Simulation summary

[PW91] KTlO2 [R-3m]: calculated lowest direct band-gap energy E_dir = 0.964 eV
[r²SCAN] gallium monoselenide, 2D slab, +1% uniaxial strain along a shortest lattice vector, other dimensions held: calculated lowest direct band-gap energy E_dir = 2.456 eV
[PBE0@PBE] InAl2N3 [Cc], +1.5% biaxial strain in the (010) plane, other dimensions held: calculated lowest direct band-gap energy E_dir = 3.707 eV
[HSE06@PBE] MgZn5O6 [Cm], +2.4% uniaxial strain along [100]: calculated lowest direct band-gap energy E_dir = 2.760 eV
[r2SCAN0] Cs2SiTe4 [P-1]: calculated lowest direct band-gap energy E_dir = 2.842 eV
[HSE06@PBE] W2Mo2S7Se [P3m1], +2% biaxial strain in the (0001) plane: calculated lowest direct band-gap energy E_dir = 1.342 eV
[B3LYP] KLaTiO4 [P4/nmm]: calculated lowest direct band-gap energy E_dir = 4.481 eV [measured: band gap = 4.09 eV (powder)]
[HSE] tetragonal SrHfO3 [I4/mcm]: calculated lowest direct band-gap energy E_dir = 5.725 eV [measured: SrHfO3 (Pnma): band gap = 6.1 eV (film, spectroscopic ellipsometry)]
[RPBE] beta-trisilicon tetranitride: calculated lowest direct band-gap energy E_dir = 4.530 eV [measured: Si3N4 (c (cubic), Fd-3m): band gap = 4.8 eV]
[HSE06@PBE] half-Heusler LiMgBi [F-43m]: calculated lowest direct band-gap energy E_dir = 1.331 eV [measured: band gap = 0.4 eV (antifluorite type)]
[PBE0@PBE] monoclinic hafnium(IV) oxide: calculated lowest direct band-gap energy E_dir = 6.705 eV [measured: smallest direct gap = 5.61 eV (monoclinic, powder, 300 K, diffuse reflectance)]
[HSE06@PBE] Sr2PbSnO6 [C2/m], +3% biaxial strain in the (001) plane: calculated lowest direct band-gap energy E_dir = 1.665 eV
[HSE] PaOBr3 [C2/m], +2.4% shear strain between [100] and [010]: calculated lowest direct band-gap energy E_dir = 3.146 eV
[HSE] SnGe2Te3 [P-3m1]: calculated lowest direct band-gap energy E_dir = 0.330 eV
[GGA-PBE] RbSnI3 [Pm-3m]: calculated lowest direct band-gap energy E_dir = 0.465 eV
[PBE0@PBE] PbGeSiN4 [Pm]: calculated lowest direct band-gap energy E_dir = 2.348 eV